We ran PBE on Sr2IrSi5 (Amm2) and found that its crystallographic density Dx is 5.24 g/cm3, its E_hull (compound itself excluded from the hull) is 7 meV atom⁻¹, its cohesive energy Ec is 4.68 eV per atom and its density of states at the Fermi energy is 0.39 per eV per atom.
We ran r2SCAN on Cs2Co2Sn3O10 (C2/m) and found that its K0 is 129 GPa.
We ran r2SCAN on TiMnGe (P-62m) and found that its formation energy per atom is -0.58 eV per atom.
We ran r2SCAN on CrNi2B4 (Immm) and found that its magnetic moment is 0.00 μ_B/atom.
When KTiO2 (I-42d) is calculated with HSE06, the average altermagnetic spin splitting (HSE06) is 0.000 eV.
We ran r²SCAN+D4 on CuBr (copper(I) bromide) (P6_222) and found that its magnetic moment is 0.00 μ_B/atom.
We ran r2SCAN on CaNi2Bi2 (P4/nmm) and found that its magnetic moment is 0.00 μ_B/atom.
We ran HSE06 on TlCu3S2 (R-3m) and found that its formation energy per atom is -0.34 eV per atom. Measurements on TlCu3S2 (C2/m) find a formation enthalpy of -159 kJ/mol (298 K, EMF).